{"compound": "Fe3O8Sr3", "space_group": "Pmmm, orthorhombic", "method": "r2SCAN meta-GGA", "V/N [Å^3/atom]": 12.2}
{"compound": "Gd2H2N", "space_group": "P-3m1, trigonal", "method": "r2SCAN meta-GGA", "V/N [Å^3/atom]": 13.3}
{"compound": "NbN", "space_group": "Pm-3m", "expt.": "NbN (Fm-3m): volume 10.50 Å³/atom (diffraction)", "method": "r2SCAN meta-GGA", "V/N [Å^3/atom]": 12.7}
{"compound": "NaSbSe2", "space_group": "Cc, monoclinic", "method": "r2SCAN+rVV10", "V/N [Å^3/atom]": 27.2}
{"compound": "AsH6LiO6", "space_group": "P2_1, monoclinic", "method": "r2SCAN+rVV10", "V/N [Å^3/atom]": 7.1}
{"compound": "SbSr", "space_group": "Pmmn, orthorhombic", "method": "r2SCAN meta-GGA", "V/N [Å^3/atom]": 37.7}
{"compound": "AgI5Li4", "space_group": "I-4, tetragonal", "method": "GGA-PBE", "V/N [Å^3/atom]": 33.9}
{"compound": "LaSbSc", "space_group": "I4/mmm, tetragonal", "method": "GGA-PBE", "V/N [Å^3/atom]": 28.8}
{"compound": "BaIn2O2S2", "space_group": "P-6m2, hexagonal", "method": "r2SCAN meta-GGA", "V/N [Å^3/atom]": 25.4}
{"compound": "BaCd(N3)4", "space_group": "I-42m", "method": "r2SCAN meta-GGA", "V/N [Å^3/atom]": 23.9}
{"compound": "LaTcO3", "space_group": "Pnma", "method": "r2SCAN meta-GGA", "V/N [Å^3/atom]": 12.8}
{"compound": "Ca2Ni3Ga", "space_group": "R-3m", "method": "r2SCAN meta-GGA", "V/N [Å^3/atom]": 16.1}
{"compound": "CaF3Rb", "space_group": "P4/mmm, tetragonal", "expt.": "CaF3Rb (Pm-3m): volume 17.56 Å³/atom (diffraction)", "method": "HSE06 hybrid DFT", "V/N [Å^3/atom]": 17.5}
{"compound": "Cl3Cu3I3Mo", "space_group": "R-3, rhombohedral", "method": "r2SCAN+rVV10", "V/N [Å^3/atom]": 27.8}
{"compound": "Au2AsS2", "space_group": "P-1", "method": "r2SCAN+rVV10", "V/N [Å^3/atom]": 24.0}
{"compound": "ClSc", "space_group": "R-3m, rhombohedral", "method": "r2SCAN meta-GGA", "V/N [Å^3/atom]": 23.8}
{"compound": "CsTe6U2", "space_group": "Immm, orthorhombic", "method": "GGA-PBE", "V/N [Å^3/atom]": 37.1}
{"compound": "KMoO3", "space_group": "Pm-3m, cubic", "method": "r2SCAN meta-GGA", "V/N [Å^3/atom]": 12.0}
{"compound": "LiMnO4Rh", "space_group": "Imma, orthorhombic", "method": "r2SCAN+U+rVV10", "V/N [Å^3/atom]": 10.2}
{"compound": "Th2TaVN6", "space_group": "P21/c", "method": "r2SCAN meta-GGA", "V/N [Å^3/atom]": 12.3}
{"compound": "CoPd2", "space_group": "I4/mcm, tetragonal", "method": "GGA-PBE", "V/N [Å^3/atom]": 14.4}
{"compound": "FeLu3Os5", "space_group": "R-3m, rhombohedral", "method": "DFT-LDA", "V/N [Å^3/atom]": 16.2}
{"compound": "Li2HgSc2Te5", "space_group": "R3m", "method": "r2SCAN+rVV10", "V/N [Å^3/atom]": 29.6}
{"compound": "MnNiO4Zn", "space_group": "Imma, orthorhombic", "method": "r2SCAN+U", "V/N [Å^3/atom]": 10.2}